First-principles data

Tb4Si3O12 [I-43d] by r2SCAN meta-GGA (remark: 4f levels left out) → calculated smallest direct gap 5.15 eV
RbAlH4 [F-43m] by HSE06 hybrid DFT → calculated smallest direct gap 6.36 eV
Li2Ti8O17 [C2/m] by HSE06 hybrid DFT → calculated smallest direct gap 4.65 eV
Li4O2H2Se [C2/m] by HSE06 hybrid DFT → calculated smallest direct gap 3.81 eV
SnSr3S4 [Fmm2] by HSE06 hybrid DFT → calculated smallest direct gap 2.20 eV
RhK3H4F10 [P1] by HSE06 hybrid DFT → calculated smallest direct gap 4.68 eV
MgIn2F4 [I4/mmm] by HSE06 hybrid DFT → calculated smallest direct gap 3.43 eV
YLiCl4 [P4/nbm] by HSE06 hybrid DFT → calculated smallest direct gap 5.60 eV
HgNa2SiS4 [I-4] by HSE06 hybrid DFT → calculated smallest direct gap 3.52 eV
vacancy-ordered double perovskite ZrCs2Cl6 by HSE06+D3 → calculated smallest direct gap 5.02 eV, crystal density 3.47 g/cm^3, formation energy with respect to competing phases -163 meV atom⁻¹ [experimental value: density = 3.33 g/cm³ (cubic); ZrCs2Cl6 (Fm-3m): optical gap = 4.77 eV (nanostructure, UV-visible absorption onset)]
CaHSeI [Pmn21] by r2SCAN+rVV10 → calculated smallest direct gap 4.02 eV
ZnCaSi [F-43m] by HSE06 hybrid DFT → calculated smallest direct gap 1.84 eV, crystal density 3.27 g/cm^3, formation energy with respect to competing phases 208 meV atom⁻¹
Li2BeSe2 [P-4m2] by HSE06 hybrid DFT → calculated smallest direct gap 3.50 eV
NaYI4O12 [Cc] by HSE06 hybrid DFT → calculated smallest direct gap 4.64 eV
Pb4BaSe5 [I4/mmm] by HSE06 hybrid DFT → calculated smallest direct gap 1.30 eV
NaCl-type SrSe by HSE06 hybrid DFT → calculated smallest direct gap 3.70 eV [experimental value: smallest direct gap = 4.47 eV (single crystal, optical spectra)]
ZnCsSb2 [P2_1/c] by HSE06 hybrid DFT → calculated smallest direct gap 1.46 eV
ZnAg2I4 [Pmn2_1] by HSE06 hybrid DFT → calculated smallest direct gap 3.20 eV
AlSrSiF [P3m1] by r2SCAN meta-GGA → calculated smallest direct gap 1.53 eV
BiSeBr [Pnma] by HSE06 hybrid DFT → calculated smallest direct gap 2.37 eV [experimental value: BiSeBr (Pnma): smallest direct gap = 1.54 eV (film, room-temperature photoluminescence peak)]
BaCuSbTe3 [Pmn21] by HSE06 hybrid DFT → calculated smallest direct gap 1.07 eV
CaTaO4H [Cm] by HSE06 hybrid DFT → calculated smallest direct gap 4.75 eV
TiPbO3 [Amm2] by HSE06 hybrid DFT → calculated smallest direct gap 3.71 eV, crystal density 8.00 g/cm^3, formation energy with respect to competing phases 24 meV atom⁻¹ [experimental value: TiPbO3 (P4mm): density = 7.96 g/cm³]
Cs2As3 [Fmmm] by HSE06 hybrid DFT → calculated smallest direct gap 1.00 eV
AuI [P4_2/ncm] by HSE06 hybrid DFT → calculated smallest direct gap 2.72 eV
ScCuCaS3 [Cmcm] by HSE06 hybrid DFT → calculated smallest direct gap 2.10 eV
Hg2PbSeS2 [P1] by HSE06+D3 → calculated smallest direct gap 2.34 eV, crystal density 8.27 g/cm^3, formation energy with respect to competing phases 32 meV atom⁻¹
Na5Ir2HF12 [P-1] by r2SCAN meta-GGA → calculated smallest direct gap 1.99 eV
BaBr2Cl4 [I4/mmm] by HSE06 hybrid DFT → calculated smallest direct gap 2.73 eV
Cs2NiTe4 [Cmcm] by HSE06 hybrid DFT → calculated smallest direct gap 1.29 eV
Zn10Cs2P3I13 [Cm] by HSE06 hybrid DFT → calculated smallest direct gap 3.22 eV
ScErO3 [Pnma] by HSE06 hybrid DFT (remark: 4f levels left out) → calculated smallest direct gap 6.43 eV